First-principles data

With HSE06+BSE, we obtain for BaBeGeO4 (Cm, #8) a binding energy of the lowest zero-momentum exciton of 0.704 eV and a n_BSE(589 nm) of 1.843.
Calculations on GaAlS2Se (Cm, #8) with GGA-PBEsol yield a cell volume per atom of 22.4 Å3/atom.
With MACE-MPA-0 (machine-learned potential), we obtain for Mg2HfO4 (Imma, #74) a cell volume per atom of 12.0 Å3/atom.
With vdW-DF2, we obtain for HgZn3SeTe3 (R3m, #160) (at 3 GPa) a calculated energy gap of 0.00 eV.
Calculations on GeS2 (Pnnm, #58) with HSE yield a calculated energy gap of 0.71 eV. Experiment gives GeS2 (amorphous) an optical gap of 3.15 eV.
With SCAN, we obtain for Nb5Fe (Cmmm, #65) an electronic density of states near the Fermi level (within about 0.2 eV) of 0.706 states/eV per atom.
With PET-MAD-S 1.6 (machine-learned potential), we obtain for ZrNbGe2Sb2 (P4mm, #99) an E_f of -0.51 eV atom⁻¹.
With GGA-PBEsol, we obtain for AgMn2GaTe4 (I-42m, #121) a vL (polycrystal) of 3.333 km s⁻¹, a transverse wave speed cT in a polycrystalline solid of 1.529 km s⁻¹ and a θD from the mean sound velocity of 166.6 K.
With HSE, we obtain for ScSnTe (P4/nmm, #129) (+0.5% biaxial strain in the (001) plane) a cell volume per atom of 25.3 Å3/atom.
Calculations on PoCl (C2/m) (+1.5% biaxial strain in the (001) plane) with rVV10 yield a lowest zone-center optical phonon frequency (negative if imaginary) of 30.41 cm-1.
Calculations on BaZnO2 (Cmcm, #63) (-1.5% biaxial strain in the (001) plane) with r²SCAN yield a calculated energy gap of 3.00 eV.
Calculations on rhombohedral perovskite KNbO3 (+0.75% uniaxial strain along [1-100]) with r²SCAN (remark: doubtful: the cells may differ in a second way, such as a distortion that only some of them made, so their differences needn't come from the stated change) yield a strain-induced change in total energy of 0.051 meV atom⁻¹ and an axial stress under uniaxial loading (tensile positive) of 0.346 GPa.
Calculations on RuPt (P4/mmm, #123) with PBEsol+DMFT yield a largest local d moment surviving at long times in the paramagnet of 0.261 Bohr magnetons, a maximum instantaneous local moment of a d shell of 1.618 Bohr magnetons and a quasiparticle mass renormalization of 1.202.
Calculations on In3Sn (I4/mmm, #139) with PET-OMat-S (machine-learned potential) yield a cell volume per atom of 27.7 Å3/atom.
Calculations on Hf2MoRu (P4/mmm, #123) with r²SCAN yield an E_f of -0.41 eV atom⁻¹.
With r²SCAN, we obtain for Al3Au4Sn (Im-3m) a mass density of 11.48 g/cm³, a mean NN distance of 2.852 Å, a unit-cell parameter a of 6.587 Å and an average nearest-neighbor distance at the 8-coordinate Al site of 2.852 Å.
With Stillinger-Weber (force field), we obtain for Hg2CdTe3 (Imm2) a cell volume per atom of 33.8 Å3/atom.
Calculations on Ta3Rh (Pm-3n, #223) with OFR2 yield an electronic density of states near the Fermi level (within about 0.2 eV) of 0.477 states/eV per atom.
Calculations on wolframite-type GaTaO4 (P2/c, #13) (+0.5% uniaxial strain along [100]) with DD-RSH-CAM yield a calculated energy gap of 6.42 eV. When unstrained GaTaO4 (P2/c) is measured, the band gap is 4.61 eV (powder, diffuse reflectance).
Calculations on Sr3As2O8 (R-3m, #166) with rev-vdW-DF2 yield an E_f of -2.46 eV atom⁻¹. When Sr3As2O8 (R-3m) is measured, the formation enthalpy is -3317.1 kJ/mol, or -2.6446 eV/atom (298 K).
Calculations on MgPd2Ag (P4/mmm) (on the lattice of MgPd2Zn) with GGA-PBEsol yield a room-temperature resistivity of 2.8 μΩ-cm.
With HSE, we obtain for Hf2ZrN (Cmmm, #65) a cell volume per atom of 17.7 Å3/atom.
With GGA-PBEsol, we obtain for K2AgIrCl6 (P-3m1, #164) an εs of 8.5.
With r²SCAN, we obtain for CsRb2KH4 (Cmmm, #65) (remark: without LO-TO splitting) a highest Γ-point phonon frequency of 747 cm-1.